{"formula": "rhombohedral SrCaN", "sg": "#160", "xc": "r²SCAN+rVV10", "net magnetization [Bohr magnetons per atom]": 0.00}
{"formula": "cubic EuB6", "sg": "#221", "xc": "DFT-r2SCAN", "remark": "the magnetic order is undecided", "net magnetization [Bohr magnetons per atom]": 0.98, "experiment": "saturation moment per atom 1 μB (cubic hexaboride)"}
{"formula": "CaCuIn2", "sg": "Cmcm", "xc": "DFT-r2SCAN", "net magnetization [Bohr magnetons per atom]": 0.00}
{"formula": "CsAg2PS4", "sg": "I-42m", "xc": "r²SCAN+rVV10", "net magnetization [Bohr magnetons per atom]": 0.00}
{"formula": "Pb3O2(OH)2", "sg": "P-421c", "xc": "r²SCAN+rVV10", "net magnetization [Bohr magnetons per atom]": 0.00}
{"formula": "Fe4Al", "sg": "R-3m", "xc": "DFT-r2SCAN", "net magnetization [Bohr magnetons per atom]": 1.95}
{"formula": "hexagonal SrZrN2", "sg": "#194", "xc": "r²SCAN+rVV10", "net magnetization [Bohr magnetons per atom]": 0.00}
{"formula": "monoclinic Tl2Hg3Se4", "sg": "#15", "xc": "r²SCAN+rVV10", "net magnetization [Bohr magnetons per atom]": 0.00}
{"formula": "tetragonal BiSbCl4", "sg": "#79", "xc": "r²SCAN+rVV10", "net magnetization [Bohr magnetons per atom]": 0.00}
{"formula": "LiCaSb", "sg": "Pnma", "xc": "r²SCAN+rVV10", "net magnetization [Bohr magnetons per atom]": 0.00}
{"formula": "orthorhombic CdZrO3", "sg": "#62", "xc": "r²SCAN+rVV10", "net magnetization [Bohr magnetons per atom]": 0.00}
{"formula": "TlCu2Br3", "sg": "Cmcm", "xc": "DFT-r2SCAN", "net magnetization [Bohr magnetons per atom]": 0.00}